When Ta2VWN4 (space group P3m1) ((0001) in-plane biaxial strain of -2.4%) is calculated with r²SCAN, the density of states within about 0.2 eV of the Fermi energy is 0.225 states/eV per atom, the energy relative to the unstrained structure is 29.98 meV per atom and the average in-plane stress (σ_xx + σ_yy)/2 (tensile > 0) is -20.38 GPa.
When Cu2CoS3 (space group Pmmn) is calculated with DFT-LDA, the density of states within about 0.4 eV of the Fermi energy is 0.693 states/eV per atom.
We ran HSE12 on InGa2BSb4 (space group P-4m2) and found that its theoretical min. direct gap is 0.455 eV.
We ran GGA-PBEsol on PbGa2 (space group I4/mmm) and found that its stiffness matrix element C33 is 61.74 GPa, its stiffness matrix element C44 is 11.49 GPa, its Hill-averaged Poisson ratio is 0.422, its polycrystalline longitudinal sound velocity is 2.724 km/s, its polycrystalline transverse sound velocity is 0.999 km/s and its Debye characteristic temperature from elastic data is 120.2 K.
We ran rev-vdW-DF2 on HgMoF6 (space group P6_3/mmc) and found that its strong-absorption onset (α = 10 μm⁻¹) is 0.735 eV, its reflectance (589 nm) is 4.219 %, its index of refraction n for 589 nm light is 1.517, its optical extinction coefficient at a wavelength of 589 nm is 0.000, its index of refraction n for 193 nm light is 1.308 and its optical extinction coefficient at a wavelength of 193 nm is 0.865.
When Fe2NiZnC (space group P4/mmm) (spins parallel) is calculated with rMS-RPBEl, the net magnetization is 0.90 μB per atom.
We ran PET-MAD-S 1.6+D3(BJ) (machine-learned potential) on SO2 (space group Aea2) (under 6 GPa pressure) and found that its volume is 13.7 Å^3/atom. Experiment gives SO2 (Aea2) at ambient pressure a volume of 18.45 Å³/atom (143 K, diffraction).
We ran PET-OMat-S (machine-learned potential) on Ru2RhNi2Ga5 (space group R-3m) (+1% [0001] uniaxial strain) and found that its energy relative to the unstrained structure is 0.748 meV per atom and its tension-positive uniaxial stress is 1.764 GPa.
We ran r2SCAN+rVV10 on HfSn4Se10 (space group P-3m1) and found that its theoretical bandgap energy is 0.81 eV.
We ran optB86b-vdW on CoAg2CuIn2 (space group P3m1) and found that its density of states within about 0.2 eV of the Fermi energy is 0.711 states/eV per atom, its spin polarization around the Fermi energy is -56.05 % and its largest on-site spin moment is 1.071 μB.
We ran TASK on ordered AgInS0.5Te1.5 (space group C2) (under 6 GPa pressure) and found that its theoretical bandgap energy is 1.60 eV.
We ran DFT-LDA on IrCoGe2Si2 (space group R-3m) and found that its density of states within about 0.2 eV of the Fermi energy is 0.370 states/eV per atom.
When Na2SrMnP2O8 (space group P-3m1) is calculated with r²SCAN, the volume is 12.1 Å^3/atom.
We ran HSE on CsPbI3 (space group Cmcm) ((001) in-plane biaxial strain of +0.8%) and found that its theoretical bandgap energy is 3.07 eV.
When MnCo4Pd4 (space group I4/mmm) is calculated with GGA-PBEsol, the net magnetization is 1.31 μB per atom.
We ran r²SCAN on Ba2TiSnO6 (space group P4/mmm) (+0.75% [001] uniaxial strain) and found that its unit-cell edge length a is 4.066 Å, its unit-cell parameter c is 8.175 Å, its mass density is 6.599 g/cc, its average nearest-neighbor distance is 2.176 Å, its d_min(Sn–first shell) is 2.033 Å and its longest Sn bond length in the first coordination shell is 2.118 Å.
When hexagonal NbSi2 ((10-10) in-plane biaxial strain of -1.5%) is calculated with GGA-PBEsol, the volume is 14.0 Å^3/atom. As measured, unstrained NbSi2 (P6222) has a volume of 14.60 Å³/atom (diffraction).
When PdAuAg2Bi6 (space group P2) is calculated with MACE-MPA-0 (machine-learned potential), the volume is 27.1 Å^3/atom.
When LiLuNiSn (space group F-43m) is calculated with PET-OMat-S (machine-learned potential) (remark: without LO-TO splitting), the ω_max(Γ) is 370 cm⁻¹.
When Ca2MgCo2 (space group Immm) is calculated with GGA-PBEsol, the net magnetization is 0.29 μB per atom.
We ran GGA-PBEsol on Pb3Zn3SeTe5 (space group Cm) (remark: doubtful: the gap is so narrow that the bands may be inverted) and found that its hole effective mass (harmonic mean over directions) is 0.327 m_0.
When NaCl-type BaS ((111) in-plane biaxial strain of +1.6%) is calculated with DFT-LDA, the volume is 31.6 Å^3/atom. When unstrained BaS (Fm-3m) is measured, the volume is 32.58 Å³/atom (diffraction).
We ran GGA-PBEsol on PbI2 (space group Pnma) and found that its volume is 43.4 Å^3/atom. Experiment gives PbI2 (R-3m) a volume of 41.84 Å³/atom (diffraction).
We ran GGA-PBEsol on AgAsF4 (space group P4/mmm) (remark: doubtful) and found that its hole effective mass (harmonic mean over directions) is 6.020 m_0.